{"compound": "O6 Ru1 Sn1 Sr2", "space_group": "I4/m, tetragonal", "system": "Al replacing Sn, 1 out of 4", "method": "PBEsol", "a [Å]": 5.536, "cell parameter along the c axis [Å]": 8.018, "average distance from the dopant site to its 6 nearest neighbors [Å]": 1.952, "relative change in volume per atom [%]": -2.633}
{"compound": "ordered Pb2Sn0.5Ge0.5", "space_group": "P4/mmm, tetragonal", "method": "PBE", "a [Å]": 5.127, "cell parameter along the c axis [Å]": 7.627, "ρ [g/cc]": 8.450, "mean nearest-neighbour distance [Å]": 3.156, "average bond length from Sn to its 8 closest atoms [Å]": 3.256}
{"compound": "W2MoGe2Si4", "space_group": "Cm", "system": "Al substituting for Ge (next to 1 Mo, 5 Si and 4 W), 1 in 6", "method": "PBE", "a [Å]": 12.65, "unit-cell parameter b [Å]": 3.258, "cell parameter along the c axis [Å]": 8.029, "average distance from the dopant site to its 10 nearest neighbors [Å]": 2.681, "relative change in volume per atom [%]": -0.094}
{"compound": "ordered Ta0.5Nb0.5P", "space_group": "Pmm2, orthorhombic", "system": "Bi replacing Ta, 1 out of 8", "method": "PBEsol", "a [Å]": 3.325, "unit-cell parameter b [Å]": 3.342, "cell parameter along the c axis [Å]": 5.746, "average distance from the dopant site to its 6 nearest neighbors [Å]": 2.707, "relative change in volume per atom [%]": 2.815}
{"compound": "Cu1 Pd1 Sn2", "space_group": "Pnnm, orthorhombic", "method": "PBEsol", "a [Å]": 5.267, "unit-cell parameter b [Å]": 7.042, "cell parameter along the c axis [Å]": 4.099, "ρ [g/cc]": 8.899, "mean nearest-neighbour distance [Å]": 2.654, "shortest interatomic distance [Å]": 2.634}
{"compound": "Ag1 Cl5 Li4", "space_group": "I4/mmm, tetragonal", "method": "PBE", "a [Å]": 3.743, "cell parameter along the c axis [Å]": 26.56}
{"compound": "BaPtSi3", "space_group": "I4mm", "method": "r2SCAN", "a [Å]": 4.429, "cell parameter along the c axis [Å]": 10.06, "observed": "a = 4.401, c = 10.013 Å (BaNiSn3 type)"}
{"compound": "ordered W0.5Mo0.5Se2", "space_group": "P-6m2, hexagonal", "system": "Fe replacing Mo, -1.6% (0001) epitaxial strain, dopant fraction 1/4", "method": "PBE+D3(BJ)", "a [Å]": 3.227, "cell parameter along the c axis [Å]": 12.79, "average distance from the dopant site to its 6 nearest neighbors [Å]": 2.446, "relative change in volume per atom [%]": -0.324}
{"compound": "Al2 As5 Ga4 P1", "space_group": "P3m1, trigonal", "system": "Ti replacing Ga (site 4 of 4), 1 out of 12", "method": "PBEsol", "a [Å]": 3.975, "cell parameter along the c axis [Å]": 19.69, "average distance from the dopant site to its 4 nearest neighbors [Å]": 2.475, "relative change in volume per atom [%]": 0.631}
{"compound": "cubic InN", "method": "PBEsol", "a [Å]": 4.978, "observed": "a = 4.98 Å (cubic, 300 K)"}
{"compound": "Li2S", "space_group": "Immm", "system": "Cl substituting for S, under +3.6% of biaxial strain in the (110) plane, 1 in 16", "method": "PBE", "a [Å]": 4.002, "unit-cell parameter b [Å]": 4.177, "cell parameter along the c axis [Å]": 5.907, "average distance from the dopant site to its 8 nearest neighbors [Å]": 2.721, "relative change in volume per atom [%]": 0.160}
{"compound": "Al2 Ca1 Si2", "space_group": "P-3m1, trigonal", "method": "PBE", "a [Å]": 4.158, "cell parameter along the c axis [Å]": 7.083, "ρ [g/cc]": 2.352, "mean nearest-neighbour distance [Å]": 2.620, "shortest interatomic distance [Å]": 2.515, "observed": "a = 4.13, c = 7.145 Å (single crystal, single-crystal X-ray diffraction)"}
{"compound": "ordered RuGe0.25Si0.75", "space_group": "R3, rhombohedral", "system": "Ga replacing Ge, 1 out of 4", "method": "r2SCAN", "a [Å]": 6.675, "cell parameter along the c axis [Å]": 8.309, "average distance from the dopant site to its 13 nearest neighbors [Å]": 2.737, "relative change in volume per atom [%]": -0.085}
{"compound": "tetragonal PbTiO3", "space_group": "P4mm, tetragonal", "method": "PBEsol", "a [Å]": 3.876, "observed": "a = 3.89, c = 4.13 Å (tetragonal perovskite, 300 K, diffraction)"}
{"compound": "ordered Mg0.25Cd0.5Zn0.25O", "space_group": "P3m1, trigonal", "method": "PBEsol", "a [Å]": 3.396, "cell parameter along the c axis [Å]": 11.21, "ρ [g/cc]": 5.612, "mean nearest-neighbour distance [Å]": 2.041, "shortest interatomic distance [Å]": 1.945}
{"compound": "ordered Mg0.75Zn0.25F2", "space_group": "Pmmm, orthorhombic", "method": "PBE", "a [Å]": 3.113, "unit-cell parameter b [Å]": 6.673, "cell parameter along the c axis [Å]": 6.687}